Within PBEsol, SrAgAs [P63/mmc] is found to have a bulk modulus K of 56 GPa.
Within PBEsol, cubic Bi<sub>2</sub>Ba [Fd-3m, no. 227] is found to have a bulk modulus K of 41 GPa.
tetragonal CSe<sub>2</sub> (carbon diselenide) [P4<sub>2</sub>/mnm, no. 136] was studied in r2SCAN+D3(BJ), where its bulk modulus K equals 5 GPa.
Within r2SCAN, VRuPd2 [P4/mmm] is found to have a bulk modulus K of 244 GPa.
tetragonal AlCd<sub>2</sub>AgS<sub>4</sub> [I-42m, no. 121] was studied in r2SCAN, where its bulk modulus K equals 65 GPa.
Within PET-OMat-S (machine-learned potential), rhombohedral GaZn<sub>3</sub>Y<sub>4</sub> [R-3m, no. 166] is found to have a bulk modulus K of 58 GPa.
Within BEEF-vdW, NaHSe [P4/nmm] (remark: doubtful: it relaxed to a cell whose proportions differ from the given one's by over 8%) is found to have a bulk modulus K of 8 GPa.
Within r2SCAN, LiScSe2 [P3m1] is found to have a bulk modulus K of 46 GPa.
Within r2SCAN, tetragonal AuKSe<sub>2</sub> [P4/mbm, no. 127] is found to have a bulk modulus K of 25 GPa.
Within HSE06, rhombohedral NiSrBr<sub>6</sub> [R-3, no. 148] is found to have a bulk modulus K of 21 GPa.
monoclinic AuPtBa<sub>4</sub> [C2/m, no. 12] was studied in PET-OMat-S (machine-learned potential), where its bulk modulus K equals 12 GPa.
Within LDA, FePt6Cu [P4/mmm] is found to have a bulk modulus K of 280 GPa.
trigonal In<sub>3</sub>PAs<sub>2</sub> [P-3m1, no. 164] was studied in GFN1-xTB (tight binding), where its bulk modulus K equals 94 GPa.
Within PET-MAD-S 1.6 (machine-learned potential), B1 yttrium antimonide is found to have a bulk modulus K of 59 GPa. Experiment gives YSb (Fm-3m) a bulk modulus of 58 GPa.
Within PBEsol, Ti6GeSb [Pm-3] is found to have a bulk modulus K of 131 GPa.
Within PET-OMAD-S (machine-learned potential), AgAlS2 [R3m] is found to have a bulk modulus K of 85 GPa.
cubic TiO (titanium monoxide) [Fm-3m, no. 225] was studied in r2SCAN, where its bulk modulus K equals 241 GPa.
orthorhombic CoTaTe<sub>5</sub> [Cmcm, no. 63] was studied in r2SCAN+rVV10, where its bulk modulus K equals 42 GPa.
Within r2SCAN, tetragonal Cs<sub>2</sub>MnF<sub>4</sub> (cesium tetrafluoromanganate(II)) [I4/mmm, no. 139] is found to have a bulk modulus K of 40 GPa.
Within LDA, Ca2YTe3 [P-3m1] is found to have a bulk modulus K of 53 GPa.
hexagonal Co<sub>5</sub>Zr [P6/mmm, no. 191] was studied in MACE-MPA-0 (machine-learned potential), where its bulk modulus K equals 185 GPa.
Zr3TaC4 [Pm-3m] was studied in PET-MAD-S 1.6 (machine-learned potential), where its bulk modulus K equals 218 GPa.
orthorhombic Ni<sub>4</sub>FeOs [Pmmm, no. 47] was studied in MACE-MPA-0 (machine-learned potential), where its bulk modulus K equals 240 GPa.
Within rev-vdW-DF2, β-tin selenide is found to have a bulk modulus K of 36 GPa. Experiment gives SnSe (alpha-SnSe, GeS type, orthorhombic Pnma) a bulk modulus of 31.1 GPa (synchrotron powder XRD in DAC).
Within r2SCAN, hexagonal GaMn<sub>6</sub>Ge [P-6m2, no. 187] is found to have a bulk modulus K of 56 GPa.
Within MACE-MPA-0 (machine-learned potential), LaLuH2O2S2 [Pm] is found to have a bulk modulus K of 64 GPa.
orthorhombic WLuO<sub>4</sub> [Cmmm, no. 65] was studied in HSE06, where its bulk modulus K equals 204 GPa.
Within MACE-MPA-0 (machine-learned potential), monoclinic Pt<sub>4</sub>Y<sub>5</sub> [C2/m, no. 12] is found to have a bulk modulus K of 77 GPa.
orthorhombic TiZrRb<sub>4</sub>Sb<sub>4</sub> [I222, no. 23] was studied in PBEsol, where its bulk modulus K equals 17 GPa.
Within PBEsol, Gd2Rh3Al [R-3m] is found to have a bulk modulus K of 139 GPa.
Within PET-OMat-S (machine-learned potential), tetragonal CdPbSe<sub>2</sub> [P4/mmm, no. 123] is found to have a bulk modulus K of 48 GPa.
Within MACE-MPA-0 (machine-learned potential), tetragonal InHf<sub>8</sub> [I4/mmm, no. 139] is found to have a bulk modulus K of 113 GPa.